Simulation summary

KZnCrO4F (P-1) was studied in HSE06, where its calculated bandgap energy equals 3.87 eV.
When Sr3Al2O6 (Pa-3) is measured, the band gap is 6.3 eV. Within HSE06, tristrontium aluminate (Sr3Al2O6) (P21/c) is found to have a calculated bandgap energy of 5.32 eV.
Within r²SCAN+rVV10, Cd2Te3I2Br2 (P-3m1) is found to have a calculated bandgap energy of 0.82 eV.
Within HSE06, HgSi3C3 (Pm-3n) is found to have a calculated bandgap energy of 1.10 eV.
Experimentally, Y2Mo4O15 (P21/c) has a band gap of 3.5 eV (monoclinic, powder, UV-vis diffuse reflectance). Y2Mo4O15 (P21/c) was studied in G0W0 with spin-orbit coupling, where its calculated bandgap energy equals 5.75 eV.
Within HSE06, PON (Cc) is found to have a calculated bandgap energy of 6.72 eV.
Sr2LaTa3O11 (Pn-3) was studied in PBE0, where its calculated bandgap energy equals 2.69 eV.
When MoO3 (orthorhombic, Pnma) is measured, the band gap is 3.03 eV (powder, UV-vis diffuse reflectance). Within r2SCAN, molybdenum trioxide (MoO3) (R3c) is found to have a calculated bandgap energy of 2.77 eV.
As measured, WSi2 (hexagonal, P6222) has a band gap of 0.4 eV (film, thermal gap from intrinsic region above 800 K, metastable phase, sheet resistivity vs temperature). tetragonal tungsten disilicide was studied in r²SCAN+rVV10, where its calculated bandgap energy equals 0.00 eV.
RbNaAu4 (F-43m) was studied in r2SCAN, where its calculated bandgap energy equals 0.00 eV.
Within r²SCAN+rVV10, Ba2PN3 (Cmce) is found to have a calculated bandgap energy of 1.75 eV.
Within r2SCAN, KLi2As (Pmmn) is found to have a calculated bandgap energy of 1.21 eV.
Ta8MoGa2Ge (Cccm) was studied in r2SCAN, where its calculated bandgap energy equals 0.00 eV.
Within HSE06, BiZn2AlTe2 (P3m1) is found to have a calculated bandgap energy of 1.21 eV.
Within HSE06, CsAgIn2Te4 (P3121) is found to have a calculated bandgap energy of 0.94 eV.
Within HSE06, Zr2GeN4 (Fd-3m) is found to have a calculated bandgap energy of 0.00 eV.
orthorhombic dicobalt phosphide was studied in r2SCAN, where its calculated bandgap energy equals 0.00 eV.
tetraarsenic trisulfide (As4S3) (R3m) was studied in DD-r²SCANH with spin-orbit coupling, where its calculated bandgap energy equals 3.04 eV.
(SF3)(BF4) (P213) was studied in HSE06, where its calculated bandgap energy equals 8.09 eV.
Within r2SCAN, Ni2GaO4 (Fd-3m) is found to have a calculated bandgap energy of 0.00 eV.
Within r2SCAN, MgZn2InO4 (I-42m) is found to have a calculated bandgap energy of 0.00 eV.
Within HSE06+D3, W15Te6Se14S10 (P-6) is found to have a calculated bandgap energy of 0.86 eV.
Within HSE06, Cs2TiTe3 (Cmcm) is found to have a calculated bandgap energy of 1.16 eV.
Within HSE06, Ag3Sn2Ge3P6 (I-43m) is found to have a calculated bandgap energy of 0.50 eV.